Computed values

witherite (barium carbonate) was studied in r2SCANh, where its ΔEf equals -2.47 eV atom⁻¹. In the lab, it shows a formation enthalpy of -1216.3 kJ/mol (witherite, 298 K).
hexagonal lanthanum(III) bromide (space group No. 176) was studied in PET-OMATPES (a learned potential that was trained on r2SCAN), at its own relaxed structure and not DFT's, where its cell volume per atom equals 31.7 Å³ per atom. In experiments on it, the volume is 30.98 Å³/atom (diffraction).
Na2Te (space group Fm-3m) was studied in r2SCAN+D3, where its ΔEf equals -1.13 eV atom⁻¹. Measurements on it find a formation enthalpy of -1.186 eV/atom.
Y3Fe5O12 (space group Ia-3d) was studied in HSE06+D3, where its computed direct gap Eg^dir equals 3.31 eV. Experiment gives Y3Fe5O12 (Ia-3d) a band gap of 2.8 eV.
C15 ZrZn2 (space group No. 227) was studied in SCAN, where its net spin moment equals 0.36 μB per atom. As measured, it has a saturation moment per atom of 0.04 μB (ground state).
Within PBEsol, BeTe (beryllium telluride) (space group No. 216) is found to have a unit cell dimension a of 5.606 Å. Experimentally, it has a = 5.626 Å (sphalerite, 298 K).
Within HSE06+D3, orthorhombic CuGeO3 (space group Pmma) is found to have a ΔEf of -1.31 eV atom⁻¹.
Within HSE06+D3, CrB-type scandium monosilicide is found to have a cell volume per atom of 17.1 Å³ per atom.